Crystal	Symmetry	System	Theory	Remark	Theoretical lowest direct bandgap [eV]	experimental value
ordered AlSb0.25P0.75	P-43m	-	PBEsol	-	0.461	-
MgHgCl4	P-4m2	at 4 GPa	B3LYP	-	4.027	-
Sb2O2BrI	P4mm	-	LDA	-	1.542	-
M'-yttrium orthotantalate	-	-	revPBE	-	4.449	YTaO4 (C2/c): band gap = 5.0 eV (transmittance)
CsCNO	Pnma	-	HSE06@PBE	-	5.879	-
HfAlLuO5	Amm2	external pressure of 4 GPa	PBEsol	-	3.554	-
ordered W0.5Mo0.5Se2	Pmma	-	rev-vdW-DF2	-	1.126	W0.5Mo0.5Se2 (alloy, P63/mmc): smallest direct gap = 1.6 eV (80 K, reflectance)
AlIn2As3	P3m1	[1-100] axis strained uniaxially by -3%	PBEsol	doubtful: the gap is so narrow that the bands may be crossed or inverted	0.102	-
tungstia	Cmcm	-	r2SCANh	-	2.776	WO3 (P21/c): smallest direct gap = 3.5 eV (direct optical gap, photoelectrochemical)
Mg3SeTe2	P-3m1	-	HSE06@PBE	-	2.197	-
indium(II) telluride	P6_3/mmc	-	GW (G0W0 from PBE)	doubtful: the step to a band edge, which was taken from another method's bands, may not hold here	0.850	InTe (P63/mmc): band gap = 2.1 eV (film, 1 layer, scanning tunnelling spectroscopy)
CsCl-type rubidium iodide	Pm-3m	-	GW (G0W0 from LDA)	-	5.482	RbI (rocksalt, Fm-3m): band gap = 6.1 eV
BiSb3Se3Te3	R3m	[100] axis strained uniaxially by +0.8%	B3LYP	-	0.926	-
In3P2As	P3m1	-	PBE0+D3(BJ)	-	1.350	-
2H-gallium(III) antimonide	-	-	PBE0	-	1.426	GaSb (P63mc): band gap = 0.84 eV (nanostructure, monochromated valence EELS onset)
InAlN2	P3m1	on the lattice of GaAlN2	B3LYP	-	2.401	Al0.5In0.5N (alloy, wurtzite, P63mc): optical gap = 2.56 eV (film, sputtered on sapphire, degenerate n-type 10^20-10^21 cm-3, Burstein-Moss shifted)
Cd3SeTe2	Cm	-	PBE0@PBE	-	1.968	-
TiZr3O6Se2	Pm	-	GW (G0W0 from PBE)	-	2.603	-
Li8S3O	Pm-3m	+2.25% equibiaxial strain in (001)	GW (G0W0 from PBEsol)	-	4.597	-
tetragonal zirconium(IV) oxide	-	+3.6% equibiaxial strain in (001)	HSE06@PBE	-	5.452	ZrO2 (tetragonal, P42/nmc): smallest direct gap = 5.87 eV (film, nanostructure, 5 nm layers in Al2O3 nanolaminate, Al2O3 absorption subtracted, optical transmission and reflection)
HgCuAgI4	P222	+0.8% equibiaxial strain in (100)	r2SCAN+D4	-	0.783	-
Ge4HfSnO8	P2/m	-	SCAN	-	1.955	-
K2CaSiO4	I-42m	-	r2SCAN	-	4.377	-
As3Ga2AlN6	Cm	-	PBE	-	1.191	-
ordered Cd0.5Hg0.5Se	P-4m2	-1.5% equibiaxial strain in (001)	r2SCAN+rVV10	doubtful: the gap is so narrow that the bands may be crossed or inverted	0.088	-
digallium trisulfide	R-3	-	HSE03	-	1.250	Ga2S3 (α, monoclinic, Cc): optical gap = 3.44 eV
HfSnS2Se2	P3m1	constrained to the SnPtS2Se2 lattice	HSE06@PBE	-	1.967	-
Al3AsSb2	P3m1	-	rSCAN	-	0.803	-
Ge2As2Te5	P-3m1	-2% equibiaxial strain in (0001)	LDA	-	0.445	-
MgNaP	P6_3mc	+2.25% equibiaxial strain in (0001)	PBEsol	-	0.843	-
Lu2YLaO6	P-3m1	-	PBE	-	3.174	-
calcium titanium trioxide	Pm-3m	-	GW (G0W0 from PBE)	-	3.834	CaTiO3 (orthorhombic perovskite, Pnma): smallest direct gap = 3.5 eV (Gamma-Gamma, approximate)